DFT results

When AuAlS2 [P42/m] is calculated with rev-vdW-DF2, the average volume per atom is 25 Å^3/atom.
We ran DFT-LDA on the Ta-Co-Al compound Ta2CoAl3 [R-3m] (at 10 gigapascals) and found that its electronic density of states near the Fermi level (within about 0.2 eV) is 0.730 states/eV per atom.
We ran MACE-MPA-0 (machine-learned potential) on the Y-Rh-Sn compound YRh2Sn [I4/mmm] (remark: doubtful: it relaxed to a cell whose proportions differ from the given one's by over 8%; without LO-TO splitting) and found that its highest Γ-point phonon frequency is 180 cm-1.
We ran LMBJ on scandium zirconium tantalum oxide (ScZrTaO6) [P42nm] (remark: doubtful) and found that its CBM effective mass is 0.99 m₀.
When lithium tantalum selenide (LiTaSe3) [R3c] is calculated with HISS+SOC, the average volume per atom is 22 Å^3/atom.
When calcium indium oxide (Ca3InO) [Pm-3m] (at 4 gigapascals) is calculated with WC, the electronic density of states near the Fermi level (within about 0.2 eV) is 0.738 states/eV per atom.
When ordered AlP0.6Sb0.4 [R3m] (under biaxial strain of -4.5% in the (10-10) plane) is calculated with r2SCAN meta-GGA, the average volume per atom is 22 Å^3/atom.
When BiTeF [R-3m] is calculated with PET-MAD-S 1.6 (machine-learned potential), the G_Hill is 16.81 GPa, the Young's modulus (Voigt–Reuss–Hill average) is 45.77 GPa, the c11 is 84.30 GPa, the c12 is 46.42 GPa, the c13 is 29.96 GPa and the c33 is 115.7 GPa.
When yttrium indium gallium oxide (YIn2GaO6) [P-6m2] is calculated with PET-OMat-S (machine-learned potential), the G_Hill is 46.29 GPa, the Young's modulus (Voigt–Reuss–Hill average) is 125.2 GPa, the c11 is 208.7 GPa, the c12 is 143.9 GPa, the c13 is 91.69 GPa and the c33 is 205.9 GPa.
When Heusler Ni2SnMg is calculated with DFT-LDA, the average volume per atom is 14 Å^3/atom. Experiment gives Ni2SnMg (Fm-3m) a volume of 14.17 Å³/atom (diffraction).
When Cr2Se3S [Cm] is calculated with DFT-LDA, the net spin moment is 0.0 Bohr magnetons per atom.
When the Pd-Ir compound Pd7Ir [Fm-3m] is calculated with DFT (PBEsol), the νH is 0.359, the polycrystalline longitudinal sound velocity is 4.881 km/s, the shear sound speed (polycrystalline) is 2.289 km/s and the Debye temperature (elastic) is 315.1 K.
When IrBaSiO6 [P312] (ε_[11-20] = -1%, uniaxial) is calculated with DFT (PBEsol) (remark: doubtful), the E(ε) − E(0) is 0.479 meV atom⁻¹ and the uniaxial normal stress (compression negative) is -1.139 GPa.
When Cd2MgSeSTe [Cm] is calculated with HSE06 hybrid DFT, the average volume per atom is 29 Å^3/atom.
We ran r2SCAN meta-GGA on ordered MnSb0.2As0.8 [Immm] and found that its electronic density of states near the Fermi level (within about 0.2 eV) is 0.293 states/eV per atom, its spin polarization near the Fermi level is 63.24 % and its largest local magnetic moment (spin contribution) is 4.170 Bohr magnetons.
When ordered Sr0.75Ca0.25S [P4/mmm] is calculated with PBEsol on HSE06 bands+SOC, the directionally averaged electron mobility at 300 K is 51.31 cm²/(V s), the μe,ab (300 K) is 52.79 cm²/(V s) and the electron mobility μe in the c direction at 300 K is 48.34 cm²/(V s).